DFT results

- samarium bismuth oxide (Sm2BiO2) in I4/mmm: DFT-PBEsol density 8.553 g/cm³, mean distance to the nearest neighbour 2.526 Å, lattice constant a 3.905 Å, lattice constant c 13.79 Å, mean distance from the Sm site to its 4 nearest neighbours 2.257 Å [observed: a = 3.953 Å (powder)]
- intermetallic Mg3NbIr4 in I4/mmm: DFT (r2SCAN) density 12.87 g/cm³, mean distance to the nearest neighbour 2.682 Å, lattice constant a 6.225 Å, lattice constant c 12.45 Å
- intermetallic Zr3Sn in Cmcm: DFT (r2SCAN) density 7.306 g/cm³, mean distance to the nearest neighbour 3.034 Å, lattice constant a 6.116 Å, lattice constant b 11.31 Å, lattice constant c 5.155 Å, mean distance from the Zr site to its 12 nearest neighbours 3.168 Å
- GeZrO3 in Pm-3m: hybrid DFT (HSE06) density 5.121 g/cm³, mean distance to the nearest neighbour 2.217 Å, lattice constant a 4.096 Å, mean distance from the Zr site to its 6 nearest neighbours 2.048 Å
- intermetallic CoPd3 in I4/mmm: DFT-PBEsol density 11.47 g/cm³, mean distance to the nearest neighbour 2.679 Å, lattice constant a 3.789 Å, lattice constant c 7.628 Å, mean distance from the Pd site to its 12 nearest neighbours 2.685 Å
- PtNi3S6 in R-3, R-3 order with 50% unlike pairs: DFT (r2SCAN) density 6.038 g/cm³, mean distance to the nearest neighbour 2.300 Å, lattice constant a 5.870 Å, lattice constant c 31.16 Å
- intermetallic FeNi in R-3m: DFT-PBEsol density 8.823 g/cm³, mean distance to the nearest neighbour 2.474 Å, lattice constant a 2.474 Å, lattice constant c 12.20 Å, shortest distance from Ni to another atom 2.474 Å [observed: FeNi (tetrataenite, P4/mmm): density 8.28 g/cm³]
- Ca2HfGeO6 in I4/m: hybrid DFT (HSE06) density 6.146 g/cm³, mean distance to the nearest neighbour 2.015 Å, lattice constant a 5.431 Å, lattice constant c 7.826 Å, mean distance from the Hf site to its 6 nearest neighbours 2.043 Å
- Ga3N2As in R32: r2SCAN+rVV10 density 4.228 g/cm³, mean distance to the nearest neighbour 1.934 Å, lattice constant a 5.573 Å, lattice constant c 27.34 Å, mean distance from the Ga site to its first shell of neighbours 1.850 Å
- cadmium aluminum gallium telluride (Cd2Al3GaTe8) in C2: DFT (r2SCAN) density 5.015 g/cm³, mean distance to the nearest neighbour 2.665 Å, lattice constant a 8.823 Å, lattice constant b 11.87 Å, lattice constant c 8.827 Å, β of the conventional cell 90.01 °
- intermetallic CoAl in P2_13: DFT (r2SCAN) density 6.080 g/cm³, mean distance to the nearest neighbour 2.357 Å, lattice constant a 4.544 Å, mean distance from the Co site to its 7 nearest neighbours 2.436 Å [observed: CoAl (B2, Pm-3m): density 6.14 g/cm³ (from lattice parameters)]
- CuAsS4 in C2/m: r2SCAN+D3(BJ) density 4.047 g/cm³, mean distance to the nearest neighbour 2.316 Å, lattice constant a 10.67 Å, lattice constant b 3.414 Å, lattice constant c 6.211 Å, β of the conventional cell 104.7 °
- rubidium iron oxide (Rb2FeO4) in Cmcm, AFM stacking of FM (001) layers: DFT-PBEsol density 3.532 g/cm³, mean distance to the nearest neighbour 1.995 Å
- VSiC2 in R3m: DFT (r2SCAN) density 3.916 g/cm³, mean distance to the nearest neighbour 1.905 Å, lattice constant a 3.096 Å, lattice constant c 15.80 Å, mean distance from the V site to its 4 nearest neighbours 1.958 Å
- vanadium molybdenum carbide (V3MoC4) in I4/mmm: DFT (r2SCAN) density 6.620 g/cm³, mean distance to the nearest neighbour 2.089 Å, lattice constant a 4.211 Å, lattice constant c 16.80 Å
- strontium hafnium oxide (SrHfO3) in P4mm: DFT-PBEsol density 7.583 g/cm³, lattice constant a 4.094 Å, lattice constant c 4.104 Å, shortest distance from Hf to another atom 2.024 Å [observed: SrHfO3 (perovskite): density 7.74 g/cm³ (from unit-cell volume)]